When red bronze KMo3O9 (C2/m) (on the r2SCAN+U structure) is calculated with r2SCAN0, the calculated Eg (direct) is 1.83 eV.
When ZnSe is calculated with BLYP, the volume is 24.9 Å3/atom. In the lab, ZnSe (F-43m) shows a volume of 22.55 Å³/atom (diffraction).
We ran BEEF-vdW on Sc5Pb3 (P63/mcm) and found that its magnetic moment is 0.00 μB/atom.
We ran r2SCAN on AuCl3 (P21/c) and found that its a-axis length is 6.687 Å, its b is 11.167 Å, its c-axis length is 6.555 Å and its ∠(a, c) is 113.77 °. In experiments on it, a = 6.57, b = 11.04, c = 6.44 Å (X-ray cell quoted from Acta Cryst. 11, on the paper's own axes).
When Ca2AlNbO6 (P21/c) is calculated with RPBE, the volume is 11.6 Å3/atom.
We ran r2SCAN+D4 on tetragonal scheelite BiVO4 and found that its volume is 12.6 Å3/atom. Measurements on BiVO4 (Pbcn) find a volume of 13.51 Å³/atom (diffraction).
When rocksalt BaTe (Fm-3m) is calculated with LAK, the a-axis length is 7.154 Å. Measurements on BaTe (Fm-3m) find a = 6.99 Å (rock-salt, 298 K).
We ran revTPSS on RuGa2 (Fddd) and found that its a-axis length is 4.713 Å, its b is 8.107 Å and its c-axis length is 8.688 Å. In experiments on it, a = 8.19, c = 8.712 Å (orthorhombic TiSi2 type, ceramic, powder XRD, on the paper's own axes).
We ran r2SCAN on D03 Fe3Ga (Fm-3m) and found that its Fe spin moment is 2.70 Bohr magnetons. Experiment gives it an ordered moment of 2.18 μB (for Fe, 298 K, site D).
When chalcostibite CuSbS2 (Pnma) is calculated with r2SCAN-L, the ΔEf is -0.30 eV atom⁻¹. Measurements on CuSbS2 (Pnma) find a formation enthalpy of -127 kJ/mol (at 298 K, by electromotive force measurements).
We ran RPBE on B2 RuAl (Pm-3m) and found that its aggregate shear modulus is 102 GPa, its aggregate Young's modulus is 261 GPa, its polycrystalline Poisson's ratio ν is 0.277, its elastic stiffness constant C11 is 303 GPa, its elastic stiffness constant C12 is 142 GPa and its elastic stiffness constant C13 is 142 GPa. In experiments on RuAl (Pm-3m), the shear modulus is 106 GPa (polycrystal, experimental column of Table 8), the Young's modulus is 267 GPa (B2) and the Poisson's ratio is 0.28 (polycrystal, experimental column of Table 8).
We ran r2SCAN on demicheleite-(Br) (BiSBr) and found that its volume is 28.9 Å3/atom. Experiment gives BiSBr (Pnma) a volume of 26.00 Å³/atom (diffraction).
We ran AFQMC, under hydrostatic pressure on fluorite-type SrF2 (on the r2SCAN structure) (remark: in a supercell of 6 atoms, carried to the infinite crystal by the RPA) and found that its bulk modulus is 78 GPa. When SrF2 (Fm-3m) is measured, the bulk modulus is 71.3 GPa.
When BeAlSiO4(OH) (P21/c) is calculated with vdW-DF3-opt2, the bulk modulus is 148 GPa. As measured, BeAlSiO4(OH) (P21/c) has a bulk modulus of 159 GPa (euclase, single crystal, isothermal, pressure derivative assumed 4, static compression).
We ran revPBE+D3 on monoclinic LaVO4 (remark: the highest of several in any direction) and found that its νLO(Γ) is 915 cm^-1.
When LaSbS2Br2 (P21/c) (on the r2SCAN+rVV10 structure) is calculated with G0W0@HSE06, the calculated band-gap energy is 3.60 eV.
When spinel HgCr2Se4 is calculated with revPBE, the a-axis length is 10.987 Å. As measured, it has a = 10.753 Å (spinel, 298 K).
When RbSc(SeO3)2 (P63mc) (on the r2SCAN structure) is calculated with PBEsol with its own U and V, the calculated band-gap energy is 4.81 eV. In experiments on RbSc(SeO3)2 (P63mc), the optical gap is 4.9 eV (298 K, UV-vis diffuse reflectance).
When Ba3Dy2P4S16 (Pbcn) (on the r2SCAN structure) is calculated with DD-RSH-CAM (remark: 4f levels left out), the calculated band-gap energy is 4.12 eV.
When cubic CaZrO3 (Pm-3m) is calculated with HSEsol, the calculated Eg (direct) is 5.28 eV.
When MnPSe3 (R-3) is calculated with BLYP (remark: it relaxed far from the starting structure), the volume is 48.8 Å3/atom.
We ran rev-vdW-DF2 on V5Ge3 (I4/mcm) and found that its a-axis length is 9.526 Å and its c-axis length is 4.811 Å. When V5Ge3 (I4/mcm) is measured, a = 9.55, c = 4.83 Å (W5Si3 type).
We ran rev-vdW-DF2 on hexagonal La2O3 and found that its volume is 16.3 Å3/atom. As measured, La2O3 (Ia-3) has a volume of 18.62 Å³/atom (diffraction).
We ran OFR2 on VAu2 (Cmcm) and found that its volume is 16.2 Å3/atom. In the lab, it shows a volume of 15.93 Å³/atom (diffraction).